Computed values

MACE-MPA-0 (machine-learned potential) run on Ru3TaSi2 [P4/mmm] finished: shear modulus (VRH average) = 96.17 GPa, Hill-averaged Young's modulus = 257.7 GPa, elastic stiffness coefficient c11 = 482.1 GPa, elastic stiffness coefficient c12 = 156.8 GPa, elastic stiffness coefficient c13 = 186.9 GPa, elastic stiffness coefficient c33 = 388.9 GPa
MGGAC run on Rh2MgSi(001) [Cmcm], film thickness 17.5 Å finished: electron work function = 4.0 eV
r2SCAN+D3(BJ)-ATM run on CuCaO2 [Cmcm], point defect v_Ca^{0}, calculated in a cell of 32 atoms finished: electronic DOS in a window of about ±0.4 eV centered on the Fermi energy = 0.172 states/eV per atom
DFT (r2SCAN) run on In5N2AsSb2(010) [Cm], film thickness 8.0 Å finished: mean nearest-neighbor separation = 2.313 Å, z_max − z_min of the slab's atomic positions = 7.274 Å, shortest interatomic contact = 2.077 Å
DFT (PBEsol) run on zircon gadolinium orthovanadate, point defect Sr_Gd, 1/6 substitution finished: substitution energy = 4.2 eV
DFT-LDA run on Fe2Pt2Ni5, (100) film, about 12 Å thick (on the ordered crystal's own axes) finished: electron work function = 5.2 eV
HISS run on Hf2VS4Te2, Cl substituting for S (next to 1 Hf and 2 V) in a sheet, 1 in 12 (remark: doubtful: this k-mesh is coarse for a metal) finished: electron work function = 6.0 eV
hybrid DFT (HSE06) run on PdTl2F6 [Fm-3m], (110) surface, 6.0 Å film finished: computed minimum direct band gap = 3.919 eV
HISS run on rhenium ditelluride (ReTe2), two-dimensional (2D) nanosheet finished: computed largest eigenvalue gap in the neighborhood of the Fermi level = 1.668 eV, computed E_LUMO − E_HOMO = 1.668 eV
DFT (r2SCAN) run on Mn3Ni [P63/mmc], (10-10) surface, 8.5 Å film finished: electron work function = 4.9 eV
vdW-DF-C09 run on Al2IrLa(001) [Cmcm], film thickness 11.0 Å finished: electronic DOS in a window of about ±0.2 eV centered on the Fermi energy = 0.596 states/eV per atom
HSE06+D3(BJ) run on W2TaS3Se3 [Cm], two-dimensional (2D) nanosheet, 3-layer slab finished: electronic DOS in a window of about ±0.2 eV centered on the Fermi energy = 0.241 states/eV per atom
DFT (PBEsol) run on RhIrW(010) [P21/m], film thickness 6.5 Å finished: electronic DOS in a window of about ±0.2 eV centered on the Fermi energy = 1.236 states/eV per atom
EV93 run on CrTiWN3 [P3m1], Ni substituting for Cr, 1 in 4 finished: electronic DOS in a window of about ±0.4 eV centered on the Fermi energy = 0.480 states/eV per atom
DFT (PBEsol) run on AlCsTe2 [I4/mcm] finished: mean atomic volume = 36 A^3/atom
DFT (r2SCAN) run on MgIrZn2 [I-4m2], (100) surface, 3.8 Å film finished: computed band gap = 0.0 eV
optPBE-vdW run on RhWNb14 [Cmmm], point defect He_i^{0}, supercell size: 32 atoms, reference: pure elements (remark: doubtful: it includes the strain energy of another functional's geometry) finished: defect formation energy = 3.5 eV
DFT (PBEsol) run on AlAu4Mg2Sr(10-10) [R-3m], film thickness 5.2 Å finished: electron work function = 3.7 eV
BEEF-vdW run on Co2Ir2Ru(10-11) [R-3m], film thickness 9.1 Å (remark: doubtful: it includes the strain energy of another functional's geometry) finished: surface energy γ = 2.7 J m-2
HISS run on IrZr [P21/m], point defect Zr_Ir^{0} (14-fold site), calculated in a cell of 32 atoms finished: electronic DOS in a window of about ±0.4 eV centered on the Fermi energy = 0.406 states/eV per atom
DFT (r2SCAN) run on Au2ZrHf [P4mm] finished: elastic stiffness coefficient c33 = 212.8 GPa, elastic stiffness coefficient c44 = 81.34 GPa, Voigt-Reuss-Hill Poisson ratio ν_VRH = 0.303, longitudinal wave speed c_L in a polycrystal = 4.060 km s⁻¹, polycrystalline shear wave velocity = 2.158 km s⁻¹, Debye temperature derived from elastic moduli = 266.2 K
hybrid DFT (HSE06) run on GaZnNi2Sc4 [R-3m] finished: computed band gap = 0.0 eV
PET-OMat-S (machine-learned potential) run on Na2CrO4 [I-42m] finished: mean atomic volume = 18 A^3/atom; vs expt.: Na2CrO4 (Cmcm): volume 13.84 Å³/atom (diffraction)
DFT (PBEsol) run on Zr3SiC [Cmcm] finished: formation energy from the elements = -0.9 eV atom⁻¹
MS-B86bl run on Cd2OS(110) [Cmc21], film thickness 10.5 Å (remark: doubtful: the cells may differ in a second way, such as a distortion that only some of them made, so their differences needn't come from the stated change) finished: computed band gap = 1.0 eV
DFT (r2SCAN) run on Al3InSb3As [P1] (remark: doubtful) finished: electron effective mass = 0.19 m_0
DFT (PBEsol) run on TiSn2O4 [P42/mbc], point defect Cu_Sn, 1/8 substitution (remark: doubtful) finished: total spin magnetic moment of the cell = 0.278 Bohr magnetons, highest spin magnetic moment among all atomic sites = 0.163 Bohr magnetons
revTPSS run on GaY3N [Pm-3m], point defect v_Y^{0}, calculated in a cell of 40 atoms finished: electronic DOS in a window of about ±0.4 eV centered on the Fermi energy = 0.376 states/eV per atom
r2SCAN+rVV10 run on MgMoN2 [P63/mmc], Te substituting for Mg, 1 in 8 (remark: doubtful: it includes the strain energy of another functional's geometry) finished: substitution energy = 10.0 eV
GAM run on Mo2Ba3O9 [R-3c] finished: electron effective mass = 3.32 m_0
HISS run on Ti4AlC2S [P-6m2], (11-20) surface, 4.7 Å film finished: electronic DOS in a window of about ±0.2 eV centered on the Fermi energy = 0.447 states/eV per atom
DFT (r2SCAN) run on NbTa3Hf3C7 [P1], point defect v_Hf^{0} (site 3 of 3), calculated in a cell of 28 atoms finished: avg. 1NN radial relaxation around the defect (+ outward, − inward) = 0.067 Å, maximum change in position of a host atom = 0.135 Å